Calculated properties

When intermetallic Hf<sub>2</sub>TcAl [Fm-3m] is calculated with r2SCAN, the average volume per atom is 17.9 A^3/atom.

When Sr2CaWO6 [Pmmn] is calculated with r2SCANh, the average volume per atom is 14.2 A^3/atom. As measured, Sr2CaWO6 (P21/c) has a volume of 13.84 Å³/atom (293 K, diffraction).

When Ge2 Na6 S7 [C2/c] is calculated with r2SCAN, the average volume per atom is 23.0 A^3/atom. As measured, it has a volume of 23.06 Å³/atom (diffraction).

When yttrium magnesium germanide (Y<sub>2</sub>MgGe<sub>2</sub>) [P4/mbm] is calculated with r2SCAN, the average volume per atom is 22.4 A^3/atom.

We ran HSE06 on Br1 Cu2 S1 [I-42d] and found that its average volume per atom is 20.8 A^3/atom.

When BaCd [Pm-3m] is calculated with r2SCAN, the average volume per atom is 38.1 A^3/atom.

We ran r2SCAN on strontium molybdenum nitride (Sr<sub>3</sub>MoN<sub>4</sub>) [C2/c] and found that its average volume per atom is 18.8 A^3/atom. Measurements on it find a volume of 18.70 Å³/atom (293 K, diffraction).

When ordered BeSiAs<sub>1.5</sub>P<sub>0.5</sub> [C2] is calculated with r2SCAN, the average volume per atom is 18.3 A^3/atom.

When Fe5Ir4 [I4/mmm] is calculated with r2SCAN, the average volume per atom is 13.3 A^3/atom.

We ran HSE06+D3 on O8 P4 [C2/c] and found that its average volume per atom is 13.4 A^3/atom.

When Mg1 Mn1 O8 P2 Sr1 [P-1] is calculated with r2SCAN+U, the average volume per atom is 12.1 A^3/atom.

We ran r2SCAN on hafnium zirconium gold carbide (Hf<sub>2</sub>Zr<sub>2</sub>AuC<sub>3</sub>) [P6<sub>3</sub>/mmc] and found that its average volume per atom is 14.7 A^3/atom.